Computed values

Compound, Space group, Case, Theory, Remark, Result, lab value
ordered W0.75Mo0.25Se2, Pmm2, "neutral V_Se (site 4 of 4), 24-site supercell", LDA, -, calculated largest energy gap near the Fermi level 0.564 eV; calculated E_gap (HOMO-LUMO) 0.564 eV, -
Mg2AgZn, Fm-3m, "Cd_Ag, 1/8 substitution", PBE, doubtful, substitution energy 0.47 eV, -
ordered Mg0.125Cd0.375Zn0.5O, Cm, "Cu_Zn (site 1 of 3), doped with 12.5% copper", HSEsol, -, calculated largest energy gap near the Fermi level 1.862 eV; calculated E_gap (HOMO-LUMO) 1.862 eV; net spin magnetization integrated over the cell 1 μB; maximum local spin moment 0.748 μB, -
AuCuSn2(11-20) surface, P-3m1, 4.3-Å-thick slab, PBEsol, -, DOS near EF (about ±0.2 eV) 0.600 states/eV per atom, -
Cs2PdI6, Fm-3m, "neutral Pd vacancy, 36-atom cell, from the pure elements", PET-OMat-S+D3(BJ) (machine-learned potential), -, ΔEf 3.02 eV, -
Hf3TiC4, Cmmm, -, PET-OMAD-S (machine-learned potential), -, Voigt–Reuss–Hill shear modulus 161.5 GPa; aggregate Young's modulus Y (VRH) 393.8 GPa, -
InAl3As2Sb2, Pm, -, PET-OMAD-S (machine-learned potential), -, bulk modulus B 55 GPa, -
HfTe2, P-3m1, "atomically thin sheet, number of layers: 5", r2SCAN, -, calculated band-gap energy 0.00 eV, -
Al, -, -, PBE, -, lattice parameter along the a axis 4.042 Å; D_calc 2.713 g/cc; average nearest-neighbor distance ⟨dNN⟩ 2.858 Å; mean interatomic distance between aluminum and its 12 nearest neighbouring atoms 2.858 Å, "a = 4.05 Å (fcc, 298 K, X-ray diffraction), density 2.7 g/cm³ (fcc)"
ordered K0.4Na0.6Br, I4/mmm, "Cs_K, 1/10 substitution", r2SCAN, -, calculated largest energy gap near the Fermi level 4.753 eV; calculated E_gap (HOMO-LUMO) 4.753 eV, -
ordered InP0.5As0.5(11-20) surface, P3m1, 4.2-Å-thick slab, optB88-vdW, -, calculated band-gap energy 1.89 eV, -
TaCo2Al(110) surface, P4/mmm, 3.9-Å-thick slab, r2SCAN, doubtful: it includes the strain energy of another functional's geometry, specific surface energy 2.38 J/m2, -
AgSO3F, C2/m, -, LDA, doubtful, directionally averaged hole effective mass (harmonic mean) 3.173 mₑ, -
BaSrNF, R3m, -, PBE+D4, -, conduction-band effective mass 0.66 mₑ, -
ZnSnAsSb(11-20) surface, R3m, 4.3-Å-thick slab, r2SCAN, -, E_vac − E_CBM 4.24 eV, -
Ta3N5, Cmcm, "(001) surface, 10.3 Å film", LDA, -, E_vac − E_CBM 4.04 eV, -
Li3InCo2O6, C2/m, -, PBEsol, -, D_calc 5.425 g/cc; average nearest-neighbor distance ⟨dNN⟩ 1.966 Å; lattice parameter along the a axis 5.075 Å; lattice parameter b 8.840 Å; unit-cell parameter c 5.032 Å; conventional unit-cell parameter β 108.6 °, -
ordered Zr0.5Ti0.5Si, -, "(100)-oriented slab, approximately 8 Å thick, indexed in the ordered unit cell, with V on the outermost Ti sites", r2SCAN, -, magnetic moment per atom 0.29 Bohr magnetons per atom, -
Ni2TlS2, I4/mmm, -, SevenNet-l3i5 (machine-learned potential), -, atomic volume 19.0 Å³/atom, volume 18.36 Å³/atom (diffraction)
Mg4Ni3, C2/m, "(001) surface, 16.0 Å film", PBEsol, -, specific surface energy 1.23 J/m2, -
Mg2NiZnSn2(11-20) surface, R3m, 4.4-Å-thick slab, LDA, -, DOS near EF (about ±0.2 eV) 0.630 states/eV per atom, -
Cr5Te8, P-3m1, "vanadium at the Cr position (site 2 of 3), doped with 10% vanadium", PBE, -, DOS near EF (about ±0.4 eV) 0.439 states/eV per atom; electron spin polarization in an energy window around EF 60.19 %; net spin magnetization integrated over the cell 27.22 μB; maximum local spin moment 3.050 μB, -
α-quartz SiO2, P3221, "(0001) surface, 7.3 Å film", LAK, -, ionization potential (IP) 8.80 eV, SiO2 (amorphous): ionisation energy 9.4 eV
Ti4NbReIr2, R-3m, "neutral Re-on-Ir antisite, 32-atom cell, from the pure elements", optB88-vdW, doubtful: it includes the strain energy of another functional's geometry, ΔEf 1.40 eV, -
ordered W0.5Mo0.5S1.5Te0.5, P3m1, "In_W, 1/4 substitution", PBEsol, doubtful: it includes the strain energy of another functional's geometry, substitution energy 4.56 eV, -
Ti6CSi2, P-62m, -, PET-OMat-S (machine-learned potential), -, atomic volume 14.3 Å³/atom, -
příbramite (CuSbSe2), Pnma, "(010) slab, 4.0-Å-thick slab", PBE, -, ionization potential (IP) 4.80 eV, CuSbSe2 (Pnma): ionisation energy 4.88 eV (hydrazine solution-processed film)
SnGeSi, C2/m, -, PBE, -, atomic volume 26.5 Å³/atom, -
BaTeS2(100) surface, P-42_1m, 7.2-Å-thick slab, r2SCAN, -, specific surface energy 0.29 J/m2, -
CaMg2I6, C2/m, -, MACE-MPA-0+D3(BJ) (machine-learned potential), -, bulk modulus B 16 GPa, -
A-type Sc2O3, -, -, PBEsol, -, atomic volume 10.9 Å³/atom, Sc2O3 (Ia-3): volume 11.80 Å³/atom (diffraction)
Ga5As4Sb, Cm, "(010) surface, 4.1 Å film", PBE, -, E_vac − E_CBM 3.78 eV, -